DFT results

PET-OMAD-S (machine-learned potential) gives Ag2CdSiSeTe3 (No. 39) (Cm ordering, 42% unlike pairs) a cell volume per atom of 29.2 Å3/atom. PBEsol gives cubic perovskite TlMnF3 (under uniaxial strain of +1% in the [001] direction) a cell volume per atom of 14.9 Å3/atom. HSE06 gives CuC2N3 (Pnma) (-1% biaxial strain in the (001) plane) (remark: doubtful: it relaxed to a cell whose proportions differ from the given one's by over 8%) a cell volume per atom of 17.3 Å3/atom. PBEsol gives Y2Pt5Si2 (No. 123) a cell volume per atom of 16.8 Å3/atom. r2SCAN predicts that TaNi7 (No. 187) has a cell volume per atom of 11.3 Å3/atom. rVV10 gives C5FeS5 (No. 15) (at 2 GPa) a cell volume per atom of 19.4 Å3/atom. PET-OMAD-S (machine-learned potential) predicts that ordered Sn0.125Ge0.25Si0.625 (No. 25) has a cell volume per atom of 22.2 Å3/atom. PBEsol gives Sr2PtAuGa12 (No. 139) (biaxially strained by +2% in the (100) plane) a cell volume per atom of 19.8 Å3/atom. As measured, LaScO3 (Pnma) has a volume of 13.31 Å³/atom (diffraction). r2SCAN predicts that cubic perovskite LaScO3 (No. 221) has a cell volume per atom of 13.3 Å3/atom. PBEsol predicts that KCaBi (No. 129) has a cell volume per atom of 39.7 Å3/atom. HSE06 gives Sr2Cu2MgO2Se2 (No. 139) a cell volume per atom of 16.9 Å3/atom. PBEsol gives Pd5Bi (No. 67) a cell volume per atom of 16.0 Å3/atom. PET-MAD-S 1.6 (machine-learned potential) gives ZnTiF6 (No. 225) (at 12 GPa) a cell volume per atom of 13.2 Å3/atom. HSEsol predicts that MoIrNi (P21/m) has a cell volume per atom of 12.9 Å3/atom. PBEsol predicts that Y4PtGa3 (Imm2) (at 0.5 GPa) has a cell volume per atom of 22.6 Å3/atom. MACE-MPA-0 (machine-learned potential) gives Ta3WAs4 (No. 6) a cell volume per atom of 17.2 Å3/atom. SevenNet-l3i5 (machine-learned potential) gives ordered Mg0.5Cd0.5CoNiIn (No. 115) (at 6 GPa) a cell volume per atom of 14.4 Å3/atom. PBEsol predicts that Ru3Ni2Si5 (No. 166) has a cell volume per atom of 12.0 Å3/atom. In the lab, CuO (C2/c) shows a volume of 9.85 Å³/atom (diffraction). rev-vdW-DF2 predicts that CuO (No. 129) has a cell volume per atom of 11.8 Å3/atom. MACE-MPA-0 (machine-learned potential) predicts that Ta4VTi5 (P4/mmm) has a cell volume per atom of 17.0 Å3/atom. r2SCAN gives VNb2Mo4 (No. 160) a cell volume per atom of 16.4 Å3/atom. Measurements on unstrained SiO2 (P3221) find a volume of 12.56 Å³/atom (298 K, diffraction). non-SCC DFTB (tight binding) predicts that SiO2 (P21/c) (-3% biaxial strain in the (001) plane) has a cell volume per atom of 14.5 Å3/atom. In the lab, unstrained Sn2Cu5S7 (C2) shows a volume of 19.59 Å³/atom (293 K, diffraction). r2SCAN gives Sn2Cu5S7 (C2) (+2.4% biaxial strain in the (100) plane) a cell volume per atom of 19.9 Å3/atom. r2SCAN predicts that AgCu5P (P4/mmm) (+1.2% biaxial strain in the (100) plane) has a cell volume per atom of 13.3 Å3/atom. PBEsol predicts that Ti2CrCN2 (Fmm2) (at 4 GPa) has a cell volume per atom of 9.1 Å3/atom. r2SCAN predicts that Nb5Pb (No. 65) (biaxially strained by +1% in the (010) plane) has a cell volume per atom of 19.1 Å3/atom. MACE-MPA-0 (machine-learned potential) gives LaCu3O4 (Pm-3n) (at 12 GPa) a cell volume per atom of 11.4 Å3/atom. PBEsol predicts that Hf3Sn (No. 223) has a cell volume per atom of 20.9 Å3/atom. rev-vdW-DF2 predicts that PbSrPBr (No. 160) (under uniaxial strain of +1% in the [1-100] direction) has a cell volume per atom of 31.0 Å3/atom. HSE06 gives BaTaNO2 (No. 74) a cell volume per atom of 13.7 Å3/atom. Experimentally, CuCoP2O7 (P1) at ambient pressure has a volume of 10.79 Å³/atom (293 K, diffraction). PBEsol predicts that CuCoP2O7 (C2) (at 8 GPa) has a cell volume per atom of 10.1 Å3/atom. In the lab, KNbO3 (P4mm) shows a volume of 12.98 Å³/atom (diffraction). PET-OMAD-S (machine-learned potential) gives cubic KNbO3 a cell volume per atom of 12.7 Å3/atom.